Simulation summary

[r2SCAN] orthorhombic FeCoSi (Pnma), at 2.5 GPa: theoretical band gap = 0.00 eV
[r2SCAN] tetragonal MgCuSTe (P4/mmm), at 1.5 GPa: refractive index at 589 nm = 1.232, extinction coefficient at 589 nm = 0.811, refractive index at 193 nm = 2.056, extinction coefficient at 193 nm = 1.700
[r2SCAN] tetragonal TiRh2Al (P4/mmm): theoretical band gap = 0.00 eV
[LDA] C4H3Cl2NS (P21/c): volume = 12.9 Å³ per atom [expt.: volume = 15.05 Å³/atom (293 K, diffraction)]
[Stillinger-Weber (force field)] WS2, 2D slab, under an in-plane biaxial strain of -1%: lowest optical phonon at the zone centre (negative if imaginary) = 277.4 cm⁻¹
[SOGGA11] orthorhombic Mg2RuPdZn (Imm2): volume = 17.7 Å³ per atom
[HSE06] trigonal CaInVF6 (P312), uniaxially strained by -1% along [0001]: theoretical band gap = 3.39 eV
[RPA@r²SCAN] hexagonal HfZrSiP (P-6m2): energy of formation = -0.96 eV per atom
[optB88-vdW] CsCl-type IrAl, under biaxial strain of -0.75% in the (111) plane: density of states within about 0.2 eV of the Fermi level = 0.372 states/eV per atom, energy relative to the unstrained cell = 1.980 meV/atom, mean in-plane stress, positive in tension = -3.258 GPa
[PET-OMat-S (machine-learned potential)] Nb6Cu7 (R-3m): shear modulus (Hill average) = 60.42 GPa, Young's modulus (Hill average) = 160.8 GPa, elastic constant C11 = 242.0 GPa, elastic constant C12 = 144.6 GPa, elastic constant C13 = 98.13 GPa, elastic constant C33 = 258.2 GPa
[r2SCAN] trigonal RaMnSeO6 (P312), at 6 GPa: volume = 13.5 Å³ per atom
[PBEsol+DMFT] VAl2 (I4/mmm) (remark: not the ground state): largest lasting moment of a d shell in the paramagnet = 0.949 μB, largest instantaneous moment of a d shell = 2.109 μB, mass enhancement of the quasiparticles = 1.910
[r²SCAN+SOC] triclinic Rh8Al5Ga3 (P1), ordering with P1 symmetry, 50% of pairs unlike (remark: doubtful: it includes the strain energy of another functional's geometry): energy of formation = -0.86 eV per atom
[HSE06] monoclinic SrAuO2 (C2/m), uniaxially strained by -1.5% along [010]: mean electron mass = 0.53 electron masses
[HSEsol] cubic Fe3Al (Fm-3m): theoretical band gap = 0.00 eV [expt.: band gap = 0 eV (metallic, no gap)]
[r2SCAN] hexagonal BaCaNH (P6_3mc): hole mass (harmonic mean over directions) = 1.939 m_e